Task: estimate the PET-OMAD-S (machine-learned potential) result for AgI₂Tl (I4/mcm, no. 140).
Answer: V/N 31.8 Å³/atom
Experimentally, it has a volume of 33.30 Å³/atom (diffraction).

Q: What does MACE-MPA-0 (machine-learned potential) give for S₂Se₂TeZn₅ (Imm2, no. 44)?
A: The V/N is 23.4 Å³/atom.

Task: estimate the SevenNet-l3i5 (machine-learned potential) result for Mg2SnGeO6 (Cm).
Answer: V/N 12.2 Å³/atom

Task: estimate the PET-OMat-S (machine-learned potential) result for PbSiGe2 (P3m1).
Answer: V/N 27.2 Å³/atom

Task: estimate the GGA-PBE result for Co₂Cu (I4/mmm, no. 139).
Answer: V/N 11.3 Å³/atom

Q: What does r²SCAN give for AlInN₆Sc₄ (C2/m, no. 12)?
A: The V/N is 11.1 Å³/atom.

Q: What does GGA-PBEsol give for Au₃Na (Fm3̄m, no. 225)?
A: The V/N is 17.9 Å³/atom.

Q: What does PET-OMat-S (machine-learned potential) give for CHfZr (Pmn2₁, no. 31)?
A: The V/N is 16.8 Å³/atom.

Q: What does PBE+D3(BJ) give for germanium(IV) selenide (Ibam, no. 72)?
A: The V/N is 28.1 Å³/atom.

Task: estimate the GGA-PBE result for sodium lanthanum oxide (I4₁/amd, no. 141).
Answer: V/N 16.8 Å³/atom

Q: What does GGA-PBEsol give for C₂GeSi₂Sn (P3m1, no. 156)?
A: The V/N is 15.5 Å³/atom.

Task: estimate the GGA-PBEsol result for Au (Im-3m).
Answer: V/N 17.0 Å³/atom
In the lab, Au (Fm-3m) shows a volume of 16.96 Å³/atom (diffraction).

Q: What does MACE-MPA-0 (machine-learned potential) give for InLuNi₂Y (Amm2, no. 38)?
A: The V/N is 20.1 Å³/atom.

Q: What does rev-vdW-DF2 give for Cl₄FeMn (C2/m, no. 12)?
A: The V/N is 21.5 Å³/atom.

Task: estimate the GGA-PBE result for CdHgSeTe (Pmm2, no. 25).
Answer: V/N 33.4 Å³/atom

Task: estimate the r²SCAN result for SnGe2N4 (Pm).
Answer: V/N 13.6 Å³/atom

Task: estimate the vdW-DF result for Cd₆S₅Se (Cm, no. 8).
Answer: V/N 28.4 Å³/atom

Q: What does SevenNet-0 (machine-learned potential) give for AgCuAl2 (R3m)?
A: The V/N is 15.4 Å³/atom.

Task: estimate the PBE+D3(BJ) result for Hf₃SSe₅ (P31m, no. 157).
Answer: V/N 23.9 Å³/atom

Task: estimate the GGA-PBEsol result for BaO₆SnSrZr (Pmmm, no. 47).
Answer: V/N 14.0 Å³/atom

Q: What does AM05 give for Ge₂SiSn (P4̄m2, no. 115)?
A: The V/N is 24.9 Å³/atom.

Task: estimate the PET-OMat-S (machine-learned potential) result for As₄Ga₃In₂Sb (Cm, no. 8).
Answer: V/N 27.3 Å³/atom

Task: estimate the PBE+D3 result for MgSe₂Zn (R3m, no. 160).
Answer: V/N 24.8 Å³/atom

Task: estimate the PBE+D3(BJ) result for GeP (C2/m).
Answer: V/N 19.7 Å³/atom
In experiments on GeP (C2/m), the volume is 20.75 Å³/atom (90 K, diffraction).